Calculated properties

trigonal ScAgS2 in P3m1, No. 156 by hybrid DFT (HSE06) (remark: doubtful: it includes the strain energy of another functional's geometry) => E_f -1.41 eV atom⁻¹
rhombohedral Al2Ga3N3P2 in R3m, No. 160 by PET-OMat-S (machine-learned potential) => E_f -0.47 eV atom⁻¹
orthorhombic SbGa2NAs2 in Imm2, No. 44 by DFT (PBEsol) => E_f 0.10 eV atom⁻¹
orthorhombic CuNCO in Cmcm, No. 63 by rVV10 => E_f 0.24 eV atom⁻¹
tetragonal Al4AgNi in P4/mmm, No. 123 by MACE-MPA-0 (machine-learned potential) => E_f -0.25 eV atom⁻¹
Y4Cu2LiAgC2 in I4/mmm by DFT (PBEsol) => E_f -0.15 eV atom⁻¹
tetragonal CuCaBa in I4mm, No. 107 by hybrid DFT (HSE06) (remark: doubtful: it includes the strain energy of another functional's geometry) => E_f 0.03 eV atom⁻¹
trigonal ordered GaP0.75As0.25 in P3m1, No. 156 by DFT (r2SCAN) => E_f -0.49 eV atom⁻¹
Ga2Al2PAs3 in P3m1 by LAK (remark: doubtful: it includes the strain energy of another functional's geometry) => E_f -0.55 eV atom⁻¹
tetragonal ordered AlP0.25As0.5Sb0.25 in I-4, No. 82 by PET-OMAD-S (machine-learned potential) => E_f -0.36 eV atom⁻¹
monoclinic SnHf2S4Te2 in Cm, No. 8 by rVV10 => E_f -1.00 eV atom⁻¹
cubic K2SiCl6 in Fm-3m, No. 225 by DFT (PBEsol) => E_f -1.59 eV atom⁻¹
LiHSe in Amm2 by r2SCAN+rVV10 => E_f -0.63 eV atom⁻¹
monoclinic Sc6SbAs3Se2 in C2, No. 5 by vdW-DF2 => E_f -1.35 eV atom⁻¹
monoclinic ordered Sn0.25Si0.375Ge0.375 in Cm, No. 8 by PET-OMat-S (machine-learned potential) => E_f 0.11 eV atom⁻¹
HgAl4Sb4S in R3m by WC => E_f -0.26 eV atom⁻¹
cubic Bi3In4P in P-43m, No. 215 by BLYP => E_f -0.11 eV atom⁻¹
orthorhombic RhAg2Ru3Mo2 in Amm2, No. 38 by r2SCAN+SOC => E_f 0.27 eV atom⁻¹
tetragonal NiZr2Y in P4mm, No. 99 by MACE-MPA-0 (machine-learned potential) => E_f -0.17 eV atom⁻¹
Al4Ga in I4/m by TPSS => E_f 0.01 eV atom⁻¹
monoclinic AlIn3PNSb2 in Pm, No. 6 by DFT (r2SCAN) => E_f -0.20 eV atom⁻¹
SnGe3Se4 in Pm by rVV10 => E_f -0.31 eV atom⁻¹
tetragonal BeCd3N2O in P4/mmm, No. 123 by hybrid DFT (HSE06) (remark: doubtful: it includes the strain energy of another functional's geometry) => E_f -0.15 eV atom⁻¹
orthorhombic Y5SbBi4 in Immm, No. 71 by SevenNet-l3i5 (machine-learned potential) => E_f -0.95 eV atom⁻¹
Al2S2Se in I41md by DFT (LDA) (remark: doubtful: it includes the strain energy of another functional's geometry) => E_f -1.04 eV atom⁻¹
monoclinic Ag2CS3 in P2_1/m, No. 11 by rVV10 => E_f 0.04 eV atom⁻¹
orthorhombic TiAg2Na2Se4 in C222, No. 21 by DFT (LDA) (remark: doubtful: it includes the strain energy of another functional's geometry) => E_f -0.72 eV atom⁻¹
tetragonal Al4Ni5Sc in P4/mmm, No. 123 by hybrid DFT (HSE06) => E_f -0.66 eV atom⁻¹
rhombohedral Sn4PN7 in R3, No. 146 by PET-OMAD-S (machine-learned potential) => E_f 0.30 eV atom⁻¹
orthorhombic Cu3Au in Pmm2, No. 25 by PET-MAD-S 1.6 (machine-learned potential) => E_f 0.02 eV atom⁻¹ [observed: Cu3Au (Pm-3m): formation enthalpy = -28.45 kJ/mol (quoted from Orr)]
rhombohedral InCs3Cl6 in R-3, No. 148 by hybrid DFT (HSE06) => E_f -1.82 eV atom⁻¹
Hf2PtSe6 in P-3m1 by MS0 (remark: doubtful: it includes the strain energy of another functional's geometry) => E_f -1.05 eV atom⁻¹